DFT results

Task: estimate the PBEsol result for Sr3Hf2ZrO9 (space group P-3m1).
Answer: mean electron effective mass 0.48 electron masses

Task: estimate the MACE-MPA-0 (machine-learned potential) result for Ni6InAs (space group P4/mmm).
Answer: formation energy -0.13 eV per atom

Task: estimate the PBEsol result for CdZn3Te4 (space group P-43m).
Answer: hole mass (harmonic mean over directions) 0.175 m_e, shear modulus (Hill average) 20.64 GPa, Young's modulus (Hill average) 54.10 GPa, elastic constant C11 65.44 GPa and elastic constant C12 38.68 GPa

Q: What does PBE give for NiFe (space group C2/m) (-3% uniaxial strain along [010])?
A: The density of states within about 0.2 eV of the Fermi level is 0.969 states/eV per atom, the mean Fermi velocity is 2.709 10⁵ m/s, the spin polarisation near the Fermi level is -60.97 %, the largest spin moment on one atom is 2.584 μB, the energy relative to the unstrained cell is 9.125 meV/atom and the uniaxial stress, positive in tension is -8.735 GPa.
Experimentally, unstrained Fe0.5Ni0.5 (alloy, Fm-3m) has an ordered moment of 2.6 μB (for Fe, neutron diffraction and magnetometry).

Q: What does r2SCAN+D3(BJ) give for SnBiBr (space group P3m1) (at 1 GPa)?
A: The density is 7.769 g/cm³, the mean distance to the nearest neighbour is 3.094 Å, the shortest distance from Sn to its first shell of neighbours is 3.018 Å, the longest distance from Sn to its first shell of neighbours is 3.018 Å and the change in volume is -14.35 %.

Q: What does GW (G₀W₀@PBE) give for wurtzite ZnO (space group P63mc)?
A: The theoretical smallest direct gap is 2.139 eV.
Experiment gives it a band gap of 3.37 eV (300 K).

Task: estimate the rev-vdW-DF2 result for Sc2Se2Te (space group R-3m).
Answer: volume 26.2 Å³ per atom

Q: What does SevenNet-0 (machine-learned potential) give for ZnGe2O5 (space group P-1)?
A: The volume is 11.1 Å³ per atom.

Q: What does r2SCAN give for simple cubic Sb?
A: The bulk modulus is 60 GPa.
Experiment gives Sb (R-3m) a bulk modulus of 38.3 GPa (measurement temperature between 1 and 300 K).

Q: What does rev-vdW-DF2 give for HfZr (space group P-6m2) (at 3 GPa)?
A: The density of states within about 0.2 eV of the Fermi level is 0.892 states/eV per atom and the mean Fermi velocity is 3.080 10⁵ m/s.

Task: estimate the PET-OMAD-S (machine-learned potential) result for B1 VC.
Answer: volume 8.7 Å³ per atom
When VC (Fm-3m) is measured, the volume is 9.14 Å³/atom (diffraction).

Q: What does PBE give for an atomically thin sheet of ZrSnS4?
A: The electron affinity is 6.28 eV.

Q: What does PBEsol give for Mo2AlN3 (space group P-3m1) (at 1.5 GPa)?
A: The volume is 9.2 Å³ per atom.

Task: estimate the SevenNet-l3i5 (machine-learned potential) result for ScGaAl2O6 (space group R3).
Answer: elastic constant C44 94.11 GPa, Poisson's ratio (Hill average) 0.285, longitudinal speed of sound in a polycrystal 8.593 km/s, transverse speed of sound in a polycrystal 4.711 km/s and elastic Debye temperature 732.3 K

Q: What does r2SCAN give for GaAl2N2As (space group P3m1) (remark: doubtful)?
A: The density of states within about 0.2 eV of the Fermi level is 0.134 states/eV per atom.

Task: estimate the PBEsol result for Zn7S4Se3 (space group R3m) (-0.75% biaxial strain in the (0001) plane).
Answer: lattice constant a 3.841 Å, lattice constant c 66.92 Å, density 4.794 g/cm³, mean distance to the nearest neighbour 2.345 Å, shortest distance from Se to its first shell of neighbours 2.397 Å and longest distance from Se to its first shell of neighbours 2.442 Å

Q: What does PBE give for a sheet of HfS2 (+3% uniaxial strain in its plane, at right angles to a shortest lattice vector, other dimensions held) (remark: without LO-TO splitting)?
A: The highest zone-center phonon frequency is 308 cm⁻¹.

Q: What does PBE+rVV10L give for Ge2CO6 (space group C2)?
A: The hole mass (harmonic mean over directions) is 3.572 m_e.

Task: estimate the PBEsol result for InAlSb2 (space group P-4m2) (-0.5% uniaxial strain along [100]) (remark: without LO-TO splitting).
Answer: highest zone-center phonon frequency 309 cm⁻¹

Q: What does LDA give for In4Se3S (space group Cm)?
A: The volume is 27.4 Å³ per atom.

Q: What does MS2 give for Si3Ge5 (space group Pm)?
A: The volume is 21.8 Å³ per atom.

Q: What does vdW-DF-cx give for FeZnSSe (space group Cm) (+1.6% biaxial strain in the (001) plane)?
A: The largest spin moment on one atom is 3.226 μB.

Q: What does PBEsol give for Li3VO4 (space group Pmn21) (remark: doubtful)?
A: The hole mass (harmonic mean over directions) is 2.848 m_e.

Task: estimate the PBEsol result for Pd8Pb3Si (space group P-6m2) (on the lattice of Pd8Ge3Si).
Answer: density of states within about 0.4 eV of the Fermi level 0.360 states/eV per atom